{"formula": "CaMgCl4", "sg": "C2/m", "case": "under uniaxial strain of +2% in the [010] direction", "xc": "PBE+D3", "volume per atom [A^3/atom]": 25.5}
{"formula": "ordered Hf0.75Zr0.25O2", "sg": "Amm2", "case": "in the Hf3TiO8 lattice", "xc": "DFT-LDA", "harmonic average of the effective mass of holes over crystal directions [m_0]": 1.125}
{"formula": "cubic titanium(IV) carbide", "xc": "GFN1-xTB (tight binding)", "remark": "without LO-TO splitting", "highest optical phonon frequency at Γ [cm-1]": 381}
{"formula": "ScRu", "sg": "Pm-3m", "case": "in the ScPt lattice", "xc": "CHGNet 0.3.0 (machine-learned potential)", "bulk modulus B [GPa]": 102}
{"formula": "CuAu-ordered CuInS2", "sg": "P-4m2", "xc": "DFT (PBE)", "remark": "without LO-TO splitting", "highest optical phonon frequency at Γ [cm-1]": 288, "observed": "CuInS2 (I-42d): highest zone-centre phonon = 328 cm⁻¹ (infrared spectroscopy)"}
{"formula": "Nb2Ir3Co3", "sg": "P-4m2", "xc": "MACE-MPA-0 (machine-learned potential)", "arithmetic mean of the Voigt and Reuss shear moduli [GPa]": 131.1, "Hill Young's modulus EH [GPa]": 341.3, "elastic tensor component C11 [GPa]": 411.8, "elastic tensor component C12 [GPa]": 219.7, "elastic tensor component C13 [GPa]": 222.3, "elastic tensor component C33 [GPa]": 433.9}
{"formula": "TaNb2VO10", "sg": "P-4", "case": "-2.4% biaxial strain in the (001) plane", "xc": "PW91", "calculated direct band gap [eV]": 2.345}
{"formula": "TaInS2", "sg": "P-6m2", "xc": "PET-OMAD-S (machine-learned potential)", "volume per atom [A^3/atom]": 20.1}
{"formula": "GaNbO2Se2", "sg": "Cmmm", "xc": "CHGNet 0.3.0 (machine-learned potential)", "arithmetic mean of the Voigt and Reuss shear moduli [GPa]": 24.80, "Hill Young's modulus EH [GPa]": 67.67, "VRH Poisson's ratio": 0.364, "longitudinal sound speed in the polycrystalline material [km s⁻¹]": 4.488, "transverse acoustic velocity vT in polycrystalline form [km s⁻¹]": 2.073, "Debye temperature from elastic constants [K]": 270.9}
{"formula": "Nb3Si3C5", "sg": "Cm", "xc": "DFT-LDA", "calculated energy gap [eV]": 0.00}
{"formula": "magnesium silicon diphosphide", "sg": "R-3m", "xc": "PET-MAD-S 1.6 (machine-learned potential)", "volume per atom [A^3/atom]": 16.6, "observed": "MgSiP2 (I-42d): volume = 20.65 Å³/atom (diffraction)"}
{"formula": "CuPt-ordered In0.5Ga0.5Sb", "xc": "r2SCANh", "calculated direct band gap [eV]": 0.302, "observed": "In0.5Ga0.5Sb (alloy, F-43m): band gap = 0.34 eV"}
{"formula": "ordered Ta1.5Nb1.5In", "sg": "Pmm2", "xc": "DFT (PBEsol)", "ρ_calc [g/cc]": 11.98, "mean NN distance [angstrom]": 2.678, "cell length a [angstrom]": 5.207, "b [angstrom]": 5.316, "lattice parameter c [angstrom]": 5.264, "average distance from the In site to its 12 nearest neighbors [angstrom]": 2.942}
{"formula": "ordered GeS0.5Se0.5", "sg": "P2_1/c", "xc": "LDA (VWN)", "remark": "doubtful: it includes the strain energy of another functional's geometry", "total-energy difference E − E(ordered Pmn21) [meV per atom]": -1.236}
{"formula": "ordered Si0.5Sn0.5", "sg": "P3m1", "xc": "MACE-MPA-0 (machine-learned potential)", "heat of formation [eV/atom]": 0.15}
{"formula": "WTi3Si4", "sg": "Pm", "xc": "PET-OMat-S (machine-learned potential)", "volume per atom [A^3/atom]": 14.6}
{"formula": "ordered Sn1.5Ge1.5N4", "sg": "C2", "case": "under uniaxial strain of +0.5% in the [100] direction", "xc": "DFT (PBE)", "remark": "doubtful", "harmonic average of the effective mass of holes over crystal directions [m_0]": 1.549}
{"formula": "ordered Sn0.1Si0.4Ge0.5", "sg": "Cm", "xc": "GFN1-xTB (tight binding)", "remark": "doubtful", "me* [m_0]": 0.34}
{"formula": "BiSbSe2Te", "case": "atomically thin sheet, biaxially strained in plane by +1%", "xc": "DFT (PBE)", "mean NN distance [angstrom]": 2.932, "z_max − z_min of the atomic positions [angstrom]": 7.167, "shortest Bi nearest-neighbour distance [angstrom]": 2.892, "maximum distance from Bi to its first-shell neighbors [angstrom]": 3.266}
{"formula": "Zr2InB", "sg": "P63/mmc", "case": "+1.5% shear strain between [11-20] and [1-100]", "xc": "r2SCAN meta-GGA", "calculated energy gap [eV]": 0.00}
{"formula": "Mg2Zn3O5", "sg": "Imm2", "case": "+0.5% biaxial strain in the (001) plane", "xc": "r2SCAN meta-GGA", "volume per atom [A^3/atom]": 11.9}
{"formula": "ordered Hf0.5Zr0.5O2", "sg": "P-4m2", "case": "+3% (100) biaxial strain, out-of-plane dimension fixed", "xc": "DFT (PBEsol)", "energy difference ΔE with respect to the unstrained lattice [meV per atom]": 22.72, "average in-plane stress (tensile positive) [GPa]": 9.982}
{"formula": "Ru2B3C", "sg": "Pmn2_1", "xc": "r2SCAN+rVV10", "remark": "doubtful: it includes the strain energy of another functional's geometry", "heat of formation [eV/atom]": 0.01}
{"formula": "alpha-cristobalite-like carbon dioxide", "xc": "DFT (PBEsol)", "me* [m_0]": 0.92}
{"formula": "ordered Al0.75Ga0.25Sb", "sg": "P-43m", "case": "-2% (001) biaxial strain", "xc": "DFT (PBE)", "energy difference ΔE with respect to the unstrained lattice [meV per atom]": 6.322, "average in-plane stress (tensile positive) [GPa]": -1.710}
{"formula": "CoPdCu", "sg": "P-3m1", "xc": "r2SCAN meta-GGA", "remark": "doubtful: it includes the strain energy of another functional's geometry", "heat of formation [eV/atom]": 0.09}
{"formula": "cubic perovskite caesium tin bromide", "case": "ε = +2% along [110], all other strain components zero", "xc": "PET-OMat-S (machine-learned potential)", "energy difference ΔE with respect to the unstrained lattice [meV per atom]": 1.478, "uniaxial tensile stress (negative in compression) [GPa]": 0.567}
{"formula": "MgAg4Cd2Sn", "sg": "R-3m", "case": "-0.5% uniaxial strain along [0001]", "xc": "DFT (PBE)", "DOS within ~0.2 eV of EF [states/eV per atom]": 0.270, "energy difference ΔE with respect to the unstrained lattice [meV per atom]": 0.238, "uniaxial tensile stress (negative in compression) [GPa]": -0.413}
{"formula": "IrNiGe", "sg": "Pmn21", "xc": "DFT (PBE)", "calculated energy gap [eV]": 0.00}
{"formula": "fcc metallic silver", "xc": "DFT (PBE)", "remark": "doubtful", "volume per atom [A^3/atom]": 17.8, "observed": "volume = 16.87 Å³/atom (diffraction)"}
{"formula": "TaSTe", "sg": "R3m", "xc": "rVV10", "heat of formation [eV/atom]": -0.67}
{"formula": "Fe7Ni", "sg": "P4/mmm", "case": "+1.5% shear strain between [110] and [001]", "xc": "DFT (PBE)", "DOS within ~0.2 eV of EF [states/eV per atom]": 1.097, "degree of spin polarisation around EF [%]": -17.59, "max. atomic spin moment ms [μ_B]": 2.685, "energy difference ΔE with respect to the unstrained lattice [meV per atom]": 0.637, "shear component of the stress tensor [GPa]": 1.264}